Computed values

At the rev-vdW-DF2 level, FeCoPCl in Pmm2, no. 25 shows a volume of 16 Å³/atom.
At the r2SCAN level, PtNi8 in I4/mmm, no. 139 (FM) shows a density of states within about 0.4 eV of the Fermi level of 1.181 states/eV per atom, a spin polarisation near the Fermi level of -74.61 % and a largest spin moment on one atom of 0.837 μB.
At the r2SCAN level, SrLaAlO4 in I4mm shows a calculated smallest direct gap of 3.733 eV.
At the PBEsol level, Ni8In in I4/mmm, no. 139 (AFM, alternating (001) planes) shows a magnetic moment of 0.0 μB/atom.
According to HSE06, Hf2Ge in I4/mcm, no. 140 (uniaxial strain ε = +3% along [110]) has a density of states within about 0.2 eV of the Fermi level of 0.327 states/eV per atom and a uniaxial stress, positive in tension of 6.213 GPa.
At the r2SCAN+SOC level, Zr4Ti4Ag3Au in I4mm, no. 107 shows a calculated band gap of 0.0 eV.
According to PBEsol+D3(BJ), orthorhombic HgO (uniaxial strain ε = +1.5% along [100]) (remark: doubtful: it relaxed to a cell whose proportions differ from the given one's by over 8%) has a calculated band gap of 0.2 eV. Experimentally, unstrained HgO (Pnma) has a band gap of 2.2 eV (at an unstated temperature).
According to HSE06+D3(BJ), C2N2Se3 in Pnma, no. 62 has a calculated smallest direct gap of 3.018 eV.